| Compound | Symmetry | System | Functional | Result | expt. |
|---|---|---|---|---|---|
| HgTe | P3221 | - | HSE06 | computed Eg^dir 0.958 eV | HgTe (F-43m): band gap 0 eV (a semimetal, at an unstated temperature) |
| Fe3CoB4 | Pm | +2% uniaxial strain along [001] | r2SCAN | unit cell dimension a 3.968 angstrom; lattice parameter b 2.919 angstrom; unit cell dimension c 5.549 angstrom; ρ 6.969 g/cc; nearest-neighbor distance averaged over all atoms 1.953 angstrom; shortest center-to-vertex distance in the Fe coordination polyhedron 2.094 angstrom | - |
| Nd₂O₂Se | P-3m1 | under biaxial strain of +1% in the (0001) plane | PBE | volume per atom 20 A^3/atom | unstrained Nd2O2Se (P-3m1): volume 19.12 Å³/atom (diffraction) |
| WMo2S6 | Cm | +3% biaxial strain in the (001) plane | PBE+D3(BJ) | computed Eg^dir 0.421 eV | - |